## L10 NiPt
HSEsol results
net magnetic moment μ: 0.74 μB/atom
observed: Ni0.5Pt0.5 (alloy, Fm-3m): saturation moment per atom 0.22 μB (average moment per atom)

## MnFeCoSn (space group Pmmm), on the lattice of MnCoRuSn
OFR2 results
net magnetic moment μ: 1.54 μB/atom
observed: unstrained MnFeCoSn (F-43m): saturation moment per atom 1.025 μB (5 K, SQUID-VSM magnetometry)

## Sr$_{2}$Au$_{2}$NiO$_{2}$Se$_{2}$ (space group I4/mmm)
DFT-PBEsol results
net magnetic moment μ: 0.04 μB/atom

## RuCu$_{3}$Ni$_{2}$ (space group P3m1)
optB88-vdW results
net magnetic moment μ: 0.16 μB/atom

## Zn$_{3}$CoN (space group P4/mmm), +2% uniaxial strain along [001]
DFT (LDA) results
net magnetic moment μ: 0.11 μB/atom

## Cu$_{2}$MoBr$_{6}$ (space group R$\bar{3}$), -2.4% biaxial strain in the (0001) plane
HSEsol results
net magnetic moment μ: 0.22 μB/atom

## ZnIrF$_{6}$ (space group R$\bar{3}$)
MVS results
net magnetic moment μ: 0.12 μB/atom

## Fe$_{2}$Pd$_{3}$Zn (space group P4/mmm)
PBEsol+SOC results
net magnetic moment μ: 1.11 μB/atom

## MoVSe$_{4}$ (space group P$\bar{6}$m2)
rVV10 results
net magnetic moment μ: 0.16 μB/atom

## TaMnIr$_{2}$ (space group P4/mmm)
HSEsol results
remark: doubtful: it relaxed to a cell whose proportions differ from the given one's by over 8%
net magnetic moment μ: 0.99 μB/atom

## hcp nickel, +4.5% shear strain between [1-100] and [11-20]
r2SCAN+rVV10 results
net magnetic moment μ: 0.68 μB/atom
observed: unstrained Ni (Fm-3m): saturation moment per atom 0.604 μB (extrapolated to 0 K)

## BaCrF$_{6}$ (space group R$\bar{3}$)
MS-B86bl results
net magnetic moment μ: 0.25 μB/atom

## HfAl2Mn3 (space group P4/mmm), +5.4% shear strain between [100] and [001]
AM05 results
net magnetic moment μ: 1.21 μB/atom

## CaFeOS (space group P2$_{1}$), -2.4% biaxial strain in the (100) plane
DFT-HSE06 results
net magnetic moment μ: 0.00 μB/atom

## CoPdNi4 (space group P2/m)
DFT-PBEsol results
net magnetic moment μ: 0.78 μB/atom

## Ag$_{2}$CdVS$_{2}$Te$_{2}$ (space group Fmm2)
DFT-PBEsol results
net magnetic moment μ: 0.13 μB/atom